formula  space group  case  theory  remark  result  lab value
InCuSe2  Amm2  -  MACE-MPA-0 (machine-learned potential)  -  volume per atom 25.4 Å³ per atom  InCuSe2 (I-42d): volume = 24.24 Å³/atom (diffraction)
AlGaIn2Sb4  Cm  +3% biaxial strain in the (001) plane  DFT-PBE  -  elastic strain energy 12.80 meV atom⁻¹; average of the two in-plane principal stresses (tension taken as positive) 2.027 GPa  -
GeGaSbTe4  -  isolated sheet, +2.4% biaxial strain in its plane  DFT-PBE  doubtful: the gap is so narrow that the bands may be crossed or inverted  calculated band gap 0.11 eV  -
Si5C3  Cm  +1.5% shear strain between [001] and [010]  DFT-PBEsol  -  calculated band gap 0.00 eV  -
Mo2CSi  R-3m  -  PET-OMat-S (machine-learned potential)  -  volume per atom 12.9 Å³ per atom  -
KLaHfTiO6  Pmm2  -1.2% biaxial strain in the (100) plane  MACE-MPA-0 (machine-learned potential)  -  elastic strain energy 3.315 meV atom⁻¹; average of the two in-plane principal stresses (tension taken as positive) -3.453 GPa  -
PdPtGe2  Pmc21  -  rSCAN  -  calculated band gap 0.00 eV  -
Sn2Au3Ag3  R3m  -  DFT-PBE  -  DOS within ~0.2 eV of E_F 0.275 states/eV per atom  -
NbTiSr2O6  I4/m  +2% uniaxial strain along [100], other dimensions held  PW91  -  DOS within ~0.2 eV of E_F 0.218 states/eV per atom  -
PbCsCl3  R3m  -0.5% biaxial strain in the (0001) plane  HSE06@PBE  -  calculated band gap 2.46 eV  -
Ge3Si3N8  Pm  -  HSE06@PBE  -  calculated direct band gap 4.891 eV  -
Al2PAs  P-4m2  -  HSE06@PBE  -  calculated band gap 1.91 eV  -
Ga3Al2Sb5  R3m  +1.5% biaxial strain in the (0001) plane  DFT-PBE  -  strain along the (0001) plane normal -0.688 %  -
SnSi11  Cm  -  DFT-PBE  doubtful: the gap is so narrow that the bands may be inverted  electron band mass 0.27 m₀  -
NiFeMn2  P4/mmm  -  DFT-PBEsol  -  ΔH_f 0.10 eV atom⁻¹  -
Pb2GeSe3  P-3m1  +1% biaxial strain in the (10-10) plane  MACE-MPA-0 (machine-learned potential)  -  volume per atom 27.8 Å³ per atom  -